Simulation summary

AsGa (#216), on the lattice of GaP / DFT-PBEsol (remark: without LO-TO splitting) / maximum zone-center phonon frequency (no LO-TO splitting): 305 cm⁻¹; vs expt.: unstrained AsGa (F-43m): highest zone-centre phonon = 269 cm⁻¹ (far-infrared ellipsometry)
Si-III, +2% biaxial strain in the (001) plane / RPBE (remark: without LO-TO splitting) / maximum zone-center phonon frequency (no LO-TO splitting): 423 cm⁻¹; vs expt.: unstrained Si (diamond, Fd-3m): highest zone-centre phonon = 520.2 cm⁻¹ (single crystal, 298 K, Raman scattering)
ordered In0.5Al0.5N (#156), -1% uniaxial strain along [0001] / PET-OMat-S (machine-learned potential) (remark: without LO-TO splitting) / maximum zone-center phonon frequency (no LO-TO splitting): 704 cm⁻¹
N7Sc4Y3 (#8) / PET-OMAD-S (machine-learned potential) (remark: without LO-TO splitting) / maximum zone-center phonon frequency (no LO-TO splitting): 634 cm⁻¹
AsLiRh2 (#225), at 12 GPa / PET-OMat-S (machine-learned potential) (remark: without LO-TO splitting) / maximum zone-center phonon frequency (no LO-TO splitting): 468 cm⁻¹
ordered Hg0.5Zn0.5Te (#156), on the lattice of CdZnTe2 / MACE-MPA-0+D3(BJ) (machine-learned potential) (remark: without LO-TO splitting) / maximum zone-center phonon frequency (no LO-TO splitting): 168 cm⁻¹
Ge2P2Te, 2D sheet, -2.4% biaxial strain in its plane / MACE-MPA-0 (machine-learned potential) (remark: without LO-TO splitting) / maximum zone-center phonon frequency (no LO-TO splitting): 343 cm⁻¹
CHfN2Ti2 (#156) / PET-OMAD-S (machine-learned potential) (remark: without LO-TO splitting) / maximum zone-center phonon frequency (no LO-TO splitting): 652 cm⁻¹
TaNbV2O10 (Pm), +1.2% biaxial strain in the (100) plane / DFT-PBEsol (remark: without LO-TO splitting) / maximum zone-center phonon frequency (no LO-TO splitting): 950 cm⁻¹
Sc3Y2GaN6 (R3), on the lattice of Sc3In2GaN6 / DFT-PBE (remark: without LO-TO splitting) / maximum zone-center phonon frequency (no LO-TO splitting): 641 cm⁻¹
matlockite (ClFPb) (#129) / vdW-DF2 (remark: without LO-TO splitting) / maximum zone-center phonon frequency (no LO-TO splitting): 274 cm⁻¹
ordered In0.75Ga0.25N (#6), +2.4% shear strain between [010] and [100] / GFN1-xTB (tight binding) (remark: without LO-TO splitting) / maximum zone-center phonon frequency (no LO-TO splitting): 446 cm⁻¹
Al2AsSb (Pmn21) / PET-OMat-S (machine-learned potential) (remark: without LO-TO splitting) / maximum zone-center phonon frequency (no LO-TO splitting): 355 cm⁻¹
RuSi2 (Fm-3m) / DFT (LDA) (remark: without LO-TO splitting) / maximum zone-center phonon frequency (no LO-TO splitting): 279 cm⁻¹
Cs2PbSnCl6 (P4/mmm) / MACE-MPA-0 (machine-learned potential) (remark: without LO-TO splitting) / maximum zone-center phonon frequency (no LO-TO splitting): 253 cm⁻¹
1T-Se2Sn (#164) / optB88-vdW (remark: without LO-TO splitting) / maximum zone-center phonon frequency (no LO-TO splitting): 226 cm⁻¹
CdGa4O8Zn (#216) / DFT-PBEsol (remark: without LO-TO splitting) / maximum zone-center phonon frequency (no LO-TO splitting): 737 cm⁻¹
CdZn2O3 (I-4m2), +1.5% biaxial strain in the (001) plane, other dimensions held / PET-MAD-S 1.6+D3(BJ) (machine-learned potential) (remark: without LO-TO splitting) / maximum zone-center phonon frequency (no LO-TO splitting): 507 cm⁻¹
niccolite (AsNi), +2% biaxial strain in the (10-10) plane, other dimensions held / PET-OMat-S (machine-learned potential) (remark: without LO-TO splitting) / maximum zone-center phonon frequency (no LO-TO splitting): 236 cm⁻¹
zinc-blende ZnS (F-43m), at 2 GPa / DFT-PBE (remark: without LO-TO splitting) / maximum zone-center phonon frequency (no LO-TO splitting): 275 cm⁻¹; vs expt.: ZnS (F-43m) at ambient pressure: highest zone-centre phonon = 278 cm⁻¹ (at 16 K, by Raman scattering)
wurtzite MgTe, +2% uniaxial strain along [1-100] / DFT-PBEsol (remark: without LO-TO splitting) / maximum zone-center phonon frequency (no LO-TO splitting): 258 cm⁻¹
MoS2, 2D sheet, +1.5% uniaxial strain in its plane, at right angles to a shortest lattice vector, other dimensions held / DFT-PBE (remark: without LO-TO splitting) / maximum zone-center phonon frequency (no LO-TO splitting): 455 cm⁻¹
GaN (P-6m2) / r2SCAN+rVV10 (remark: without LO-TO splitting) / maximum zone-center phonon frequency (no LO-TO splitting): 740 cm⁻¹; vs expt.: GaN (F-43m): highest zone-centre phonon = 552 cm⁻¹
ordered Si0.625Ge0.375 (#215) / DFT-r2SCAN (remark: without LO-TO splitting) / maximum zone-center phonon frequency (no LO-TO splitting): 473 cm⁻¹
Co3GePtSi3 (#6) / MACE-MPA-0 (machine-learned potential) (remark: without LO-TO splitting) / maximum zone-center phonon frequency (no LO-TO splitting): 385 cm⁻¹
CdH2O2 (#164), -2.4% biaxial strain in the (0001) plane / PET-OMAD-S+D3(BJ) (machine-learned potential) (remark: without LO-TO splitting) / maximum zone-center phonon frequency (no LO-TO splitting): 3635 cm⁻¹; vs expt.: unstrained CdH2O2 (P-3m1): highest zone-centre phonon = 3607 cm⁻¹ (powder, infrared absorption)
AlSnTi2 (#194) / PET-OMat-S (machine-learned potential) (remark: without LO-TO splitting) / maximum zone-center phonon frequency (no LO-TO splitting): 323 cm⁻¹
AgCu2Sn (#216) / MACE-MPA-0 (machine-learned potential) (remark: without LO-TO splitting) / maximum zone-center phonon frequency (no LO-TO splitting): 155 cm⁻¹
AgCu3Al (R3m) / PET-OMat-S (machine-learned potential) (remark: without LO-TO splitting) / maximum zone-center phonon frequency (no LO-TO splitting): 312 cm⁻¹
hexagonal Na3Sb (#194), -1.5% biaxial strain in the (0001) plane / DFT-PBEsol (remark: without LO-TO splitting) / maximum zone-center phonon frequency (no LO-TO splitting): 206 cm⁻¹
cuprite (Cu2O), +2.4% biaxial strain in the (110) plane / MACE-MPA-0 (machine-learned potential) (remark: without LO-TO splitting) / maximum zone-center phonon frequency (no LO-TO splitting): 592 cm⁻¹; vs expt.: unstrained Cu2O (cuprite, Pn-3m): highest zone-centre phonon = 605 cm⁻¹ (single crystal, infrared reflectance with Kramers-Kronig transformation)
CsCl-type CsAu (Pm-3m) / DFT-r2SCAN (remark: without LO-TO splitting) / maximum zone-center phonon frequency (no LO-TO splitting): 57 cm⁻¹